formula & symmetry & theory & atomic volume [Å3/atom] & measured \\
\hline
Sc2NiAl4Si3 & P-3m1 & DFT-r2SCAN & 17.9 & - \\
Pa2Ru2Sn & Cmmm & DFT-r2SCAN & 21.7 & - \\
Tl$_{3}$TaS$_{4}$ & I$\bar{4}$3m & r²SCAN+rVV10 & 28.0 & volume = 28.20 Å³/atom (diffraction) \\
Ca$_{2}$CuO$_{3}$ & Immm & DFT-PBEsol & 12.2 & volume = 12.56 Å³/atom (diffraction) \\
Cs4Pb3P4S15 & P1 & DFT-r2SCAN & 30.4 & - \\
Cs2NaGaAs2 & Ibam & DFT-PBE & 33.0 & - \\
L12-ordered CoNi$_{3}$ & - & DFT-r2SCAN & 10.6 & - \\
RbInSe2 & I-42d & r²SCANh & 34.1 & RbInSe2 (C2/c): volume = 32.77 Å³/atom (diffraction) \\
Mn$_{5}$Fe$_{2}$S$_{8}$ & I$\bar{4}$m2 & r²SCAN+rVV10 & 20.7 & - \\
Ag$_{4}$AuSbTe$_{4}$ & Cc & r²SCAN+rVV10 & 26.6 & - \\
(PH$_{3}$)(HF)$_{2}$ & P1 & r²SCAN+D4 & 12.0 & - \\
half-Heusler GdNiBi & - & DFT-PBE & 23.3 & - \\
Ge$_{3}$VO$_{8}$ & Cmmm & DFT-r2SCAN & 9.4 & - \\
Li$_{3}$NdSb$_{2}$ & P$\bar{3}$m1 & DFT-r2SCAN & 22.4 & - \\
IrSi3BP4 & P1 & DFT-PBE & 15.7 & - \\
VMn$_{2}$H$_{2}$ & C2/m & DFT-r2SCAN & 9.1 & - \\
LiNd$_{2}$WO$_{6}$ & P2$_{1}$/c & DFT-PBE & 12.6 & - \\
Y$_{2}$CuTiO$_{6}$ & P2$_{1}$/c & r²SCAN+U & 11.4 & - \\
NbMn$_{6}$Ir$_{6}$ & Cmmm & DFT-r2SCAN & 14.3 & - \\
chalcopyrite BeSnAs$_{2}$ & - & DFT-r2SCAN & 22.2 & - \\
KVBr$_{3}$ & P6$_{3}$/mmc & DFT-r2SCAN & 29.6 & - \\
K$_{4}$WO$_{4}$Te & P3m1 & r²SCAN+rVV10 & 24.6 & - \\
D019 MoRh$_{3}$ & - & DFT-r2SCAN & 14.0 & volume = 14.02 Å³/atom (diffraction) \\
ScTaIr2 & P4_2/mmc, no. 131 & DFT-PBE & 16.6 & - \\
EuCoO$_{2}$ & P4/mmm & DFT-r2SCAN & 12.3 & - \\
NaGe$_{2}$N$_{3}$ & Cmc2$_{1}$ & DFT-PBE & 12.6 & - \\
TiV$_{2}$Mo$_{3}$B$_{4}$ & Amm2 & DFT-r2SCAN & 10.8 & - \\
MgIr$_{2}$O$_{6}$ & C2/m & DFT-r2SCAN & 11.1 & - \\
Ca$_{2}$ScSbO$_{6}$ & R3 & r²SCANh & 12.3 & - \\
CaZnSbF & P4/nmm & DFT-PBE & 20.5 & - \\
Ca2NiPt & Fm-3m & DFT-r2SCAN & 20.3 & - \\
TbCuAs2 & P4/nmm & DFT-r2SCAN & 18.7 & volume = 18.83 Å³/atom (293 K, diffraction) \\